Computed values

According to GGA-PBEsol, a sheet of TiSe2 (on the lattice of SnSe2) has a lowest q = 0 optical phonon frequency ν<sub>opt</sub> (minus sign if imaginary) of -77.75 1/cm.

At the PET-MAD-S 1.6 (machine-learned potential) level, orthorhombic LiC [Immm, no. 71] (-1.5% [001] uniaxial strain) shows a cell volume per atom of 12 Å3/atom. Experiment gives unstrained LiC (Immm) a volume of 11.99 Å³/atom (diffraction).

According to GLLB-SC, PbSnCl4 [C2/m] has a m<sub>e</sub>* of 0.85 mₑ.

According to PET-OMat-S (machine-learned potential), Hf3WO8 [P-4m2] has a lowest q = 0 optical phonon frequency ν<sub>opt</sub> (minus sign if imaginary) of 54.10 1/cm.

At the HSE06@PBE level, trigonal Mo<sub>2</sub>Se<sub>3</sub>Te [P3m1, no. 156] (+1.5% biaxial strain parallel to (0001), zero out-of-plane strain) shows a calculated band gap of 1.0 eV. Experiment gives Mo2Se3Te (alloy, P63/mmc) an optical gap of 1.42 eV (1 layer, photoluminescence peak).

According to GGA-PBE, alpha-LiSiNO (-3.6% strain along the [010] axis, no transverse cell relaxation) has a nearest-neighbor distance averaged over all atoms of 1.710 Å, a shortest N nearest-neighbour distance of 1.760 Å and a longest N bond length in the first coordination shell of 1.772 Å.

According to MACE-MPA-0 (machine-learned potential), LiGaO2 [P4/mmm] has an enthalpy of formation of -1.9 eV/atom.

At the MACE-MPA-0 (machine-learned potential) level, cubic PbSrTi<sub>2</sub>O<sub>6</sub> [Fm-3m, no. 225] shows a Voigt–Reuss–Hill shear modulus of 96.79 GPa, a polycrystalline Young's modulus (Hill) of 245.0 GPa, a C<sub>11</sub> of 293.5 GPa, a C<sub>12</sub> of 114.5 GPa, a C<sub>44</sub> of 102.0 GPa and a ν<sub>H</sub> of 0.266.